Q: What does SCAN give for GeSi2C2Sn (space group Cm)?
A: The electronic density of states near the Fermi level (within about 0.2 eV) is 0.087 states/eV per atom.

Q: What does DFT-LDA give for Fe3Ni3Si2 (space group Pmmm) (+2% biaxial strain in the (100) plane, other dimensions held)?
A: The electronic density of states near the Fermi level (within about 0.2 eV) is 0.743 states/eV per atom, the spin polarisation near the Fermi level is -57.99 % and the largest on-site spin moment is 2.130 μB.

Q: What does RPBE give for VW2 (space group Fmmm) (+0.8% biaxial strain in the (001) plane)?
A: The electronic density of states near the Fermi level (within about 0.2 eV) is 0.596 states/eV per atom, the average v_F is 5.735 10⁵ m/s, the strain-induced change in total energy is 2.455 meV per atom and the mean in-plane stress (negative in compression) is 3.265 GPa.

Q: What does r2SCAN meta-GGA give for Ru2CoNiAl4 (space group R-3m)?
A: The electronic density of states near the Fermi level (within about 0.2 eV) is 0.190 states/eV per atom.

Q: What does WC give for Hg3SeTe2 (space group P-3m1) (under an applied pressure of 1 GPa) (remark: doubtful)?
A: The electronic density of states near the Fermi level (within about 0.2 eV) is 0.530 states/eV per atom.

Task: estimate the DFT-LDA result for Sn3SiGe2 (space group Imm2) (remark: doubtful).
Answer: electronic density of states near the Fermi level (within about 0.2 eV) 0.056 states/eV per atom

Q: What does PBE+D3(BJ) give for Pt3S2Se4 (space group C2/m) (C2/m order with 39% unlike pairs) (remark: doubtful)?
A: The electronic density of states near the Fermi level (within about 0.2 eV) is 0.177 states/eV per atom.

Task: estimate the r²SCAN+rVV10 result for L21 MnRh2Sn.
Answer: electronic density of states near the Fermi level (within about 0.2 eV) 0.292 states/eV per atom, average v_F 6.254 10⁵ m/s, spin polarisation near the Fermi level 59.55 % and largest on-site spin moment 3.999 μB

Q: What does optB88-vdW give for B2 TaRu (space group Pm-3m)?
A: The electronic density of states near the Fermi level (within about 0.2 eV) is 1.537 states/eV per atom.

Q: What does rev-vdW-DF2 give for ordered Ba0.5Sr0.5NbO3 (space group P4/mmm) (under an applied pressure of 10 GPa)?
A: The electronic density of states near the Fermi level (within about 0.2 eV) is 0.239 states/eV per atom.

Task: estimate the PW91 result for NiPt (space group R-3m).
Answer: electronic density of states near the Fermi level (within about 0.2 eV) 1.406 states/eV per atom, average v_F 3.427 10⁵ m/s, spin polarisation near the Fermi level -63.20 % and largest on-site spin moment 0.791 μB
In the lab, Ni0.5Pt0.5 (alloy, Fm-3m) shows an ordered moment of 0.28 μB (for Ni, magnetic diffuse neutron scattering).

Task: estimate the rSCAN result for aluminum molybdenum nitride (AlMoN2) (space group P-3m1).
Answer: electronic density of states near the Fermi level (within about 0.2 eV) 0.275 states/eV per atom and average v_F 6.656 10⁵ m/s

Q: What does PBE+D3(BJ) give for magnesium copper oxide (MgCuO2) (space group P4mm) (cell parameters taken from MgSnO2) (remark: doubtful)?
A: The electronic density of states near the Fermi level (within about 0.2 eV) is 0.197 states/eV per atom.

Task: estimate the DFT (PBE) result for CdSnSeTe (space group P4/mmm).
Answer: electronic density of states near the Fermi level (within about 0.2 eV) 0.229 states/eV per atom and average v_F 6.540 10⁵ m/s

Q: What does DFT (PBE) give for MnCu3 (space group Cmmm) (remark: not the ground state)?
A: The electronic density of states near the Fermi level (within about 0.2 eV) is 0.454 states/eV per atom, the average v_F is 4.526 10⁵ m/s, the spin polarisation near the Fermi level is -35.64 % and the largest on-site spin moment is 3.375 μB.

Task: estimate the rev-vdW-DF2 result for PbSi4C4Sn (space group P3m1).
Answer: electronic density of states near the Fermi level (within about 0.2 eV) 0.185 states/eV per atom

Task: estimate the DFT-LDA result for the Fe-Co-Ni compound Fe2CoNi (space group P4/mmm) ((001)-plane biaxial strain: -0.5%).
Answer: electronic density of states near the Fermi level (within about 0.2 eV) 1.363 states/eV per atom, spin polarisation near the Fermi level -77.01 % and largest on-site spin moment 2.646 μB

Q: What does SCAN give for WMoN2 (space group Pmm2)?
A: The electronic density of states near the Fermi level (within about 0.2 eV) is 0.488 states/eV per atom and the average v_F is 5.934 10⁵ m/s.

Task: estimate the DFT (PBEsol) result for the Fe-Sn compound Fe3Sn (space group Pm-3m).
Answer: electronic density of states near the Fermi level (within about 0.2 eV) 0.817 states/eV per atom, average v_F 2.494 10⁵ m/s, spin polarisation near the Fermi level -48.43 %, modulus of rigidity (Hill average) 71.35 GPa, isotropic Young's modulus in the Voigt–Reuss–Hill (VRH) scheme 187.9 GPa and C11 222.1 GPa

Task: estimate the PW91 result for PtCoNiAl (space group P4mm).
Answer: electronic density of states near the Fermi level (within about 0.2 eV) 1.045 states/eV per atom, average v_F 2.263 10⁵ m/s, spin polarisation near the Fermi level -46.24 % and largest on-site spin moment 1.270 μB

Task: estimate the PBE+D3 result for copper beryllium chloride (CuBeCl4) (space group P-4m2).
Answer: electronic density of states near the Fermi level (within about 0.2 eV) 0.615 states/eV per atom

Q: What does r2SCAN meta-GGA give for cobalt platinum silicide (Co2PtSi6) (space group P-3m1)?
A: The electronic density of states near the Fermi level (within about 0.2 eV) is 0.229 states/eV per atom.

Task: estimate the optB88-vdW result for CoNiCuAl3 (space group Amm2) (+1.5% shear strain between [100] and [001]).
Answer: electronic density of states near the Fermi level (within about 0.2 eV) 0.421 states/eV per atom

Q: What does DFT (PBEsol) give for B2 InLa?
A: The electronic density of states near the Fermi level (within about 0.2 eV) is 0.595 states/eV per atom, the average v_F is 3.312 10⁵ m/s, the modulus of rigidity (Hill average) is 21.97 GPa, the isotropic Young's modulus in the Voigt–Reuss–Hill (VRH) scheme is 58.04 GPa, the C11 is 65.20 GPa and the C12 is 48.54 GPa.